Computed values

Calculations on the (010) surface of WMoGeSi3 [Amm2] (9.1 Å film) with r²SCAN+rVV10 yield a work function of 4.36 eV.
Calculations on a two-dimensional structure of CuSe [P4/nmm] (2 layers) with GGA-PBE yield a work function of 5.48 eV.
Calculations on a two-dimensional structure of C₂As₂Te [P3̄m1] (2 layers) with PBE+D3(BJ) yield a work function of 4.62 eV.
With GGA-PBEsol, we obtain for ordered TaAs₁.₅P₀.₅ (010) [Cm] (5.0 Å film) a work function of 4.53 eV.
Calculations on a two-dimensional structure of PdBi₂ [I4/mmm] (2 layers) with PBE+D3(BJ) yield a work function of 3.80 eV.
Calculations on C11b MoSi₂ (001) (15.6 Å film) with GGA-PBEsol yield a work function of 4.49 eV. When MoSi2 (I4/mmm) is measured, the work function is 4.5 eV (approximate mid-value of reported values).
With r²SCAN, we obtain for Ni₂Ge (010) [Pnma] (3.8 Å film) a work function of 4.77 eV.
With GGA-PBE, we obtain for ordered CuIn₀.₅Al₁.₅ (110) [Fmm2] (8.6 Å film) a work function of 4.03 eV.
Calculations on B20 BeAu (001) (4.7 Å film) with r²SCAN yield a work function of 4.72 eV.
With GGA-PBEsol, we obtain for PdPtGeSi (010) [P2₁/m] (3.6 Å film) a work function of 4.75 eV.
Calculations on the (110) surface of Ni3Sn2Bi2 [C2/m] (3.9 Å film) with LDA yield a work function of 4.20 eV.
With LDA, we obtain for a two-dimensional structure of TaTe₂ a work function of 4.68 eV.
Calculations on TiS (112̄0) [P6̄m2] (6.4 Å film) with GGA-PBEsol yield a work function of 3.77 eV.
Calculations on Cr₅W₂ (110) [C2/m] (12.0 Å film) with GGA-PBE (remark: doubtful) yield a work function of 3.99 eV.
With GGA-PBEsol, we obtain for the (110) surface of B2 MnPd [Pm-3m] (4.3 Å film) (remark: not the ground state; doubtful) a work function of 4.51 eV.
With GGA-PBEsol, we obtain for CsCl-type AlCo (110) (6.0 Å film) a work function of 4.88 eV.
Calculations on B2 AlNi (110) [Pm3̄m] (4.1 Å film) with GGA-PBE yield a work function of 4.77 eV. Experiment gives it a work function of 4.81 eV (CsCl structure (B2), (110) face, photoemission low-energy cutoff).
Calculations on the (101) surface of Li4WO4 [I4/m] (11.7 Å film) with GGA-PBE yield a work function of 3.02 eV.
Calculations on VWO₄ (010) [Cmmm] (13.7 Å film) with GGA-PBE yield a work function of 5.10 eV.
With GGA-PBEsol, we obtain for orthorhombic PtSi (010) [Pnma] (7.2 Å film) a work function of 4.94 eV. In experiments on PtSi (Pnma), the work function is 5.4 eV (300 K).
Calculations on the (001) surface of TiNiSi [P4/nmm] (12.4 Å film) with GGA-PBE yield a work function of 3.46 eV.
With GGA-PBEsol, we obtain for Mo₂C (001) [Pbcn] (5.2 Å film) a work function of 4.22 eV. Experimentally, Mo2C (phase not stated) has a work function of 4.74 eV.
Calculations on a two-dimensional structure of NbVAs₂Br₂ with optB86b-vdW (remark: doubtful) yield a work function of 4.19 eV.
With r²SCAN, we obtain for ordered TiSi₀.₅Ge₀.₅ (100) [C2/m] (8.7 Å film) a work function of 3.71 eV.
With GGA-PBEsol, we obtain for a (001) film of FeCo3 (about 8 Å thick ({111} on the underlying cubic axes), with Mn for the outermost Fe) a work function of 5.07 eV.
Calculations on Al₃Ir (111) [Pm3̄m] (6.7 Å film) with GGA-PBEsol yield a work function of 4.52 eV.
Calculations on MoGeO₄ (010) [Cmmm] (6.7 Å film) with AM05 (remark: not the ground state; doubtful: the run may have ended in a false, metastable or unconverged electronic or spin state) yield a work function of 5.27 eV.
Calculations on CoFe (010) [Cmmm] (12.1 Å film) with GGA-PBE yield a work function of 4.84 eV.
Calculations on the (100) surface of CoAuPb4 [I422] (6.9 Å film) with LDA yield a work function of 3.87 eV.
With GGA-PBEsol, we obtain for rutile VO₂ (100) (9.1 Å film) (remark: doubtful) a work function of 5.70 eV. Measurements on VO2 (P21/c) find a work function of 4.81 eV.
Calculations on Sn₄Cu₃Au (010) [C2/m] (10.5 Å film) with r²SCAN yield a work function of 4.42 eV.
With RPBE, we obtain for WN (101̄0) [P6₃mc] (5.0 Å film) a work function of 4.76 eV. As measured, WN (phase not stated) has a work function of 5 eV.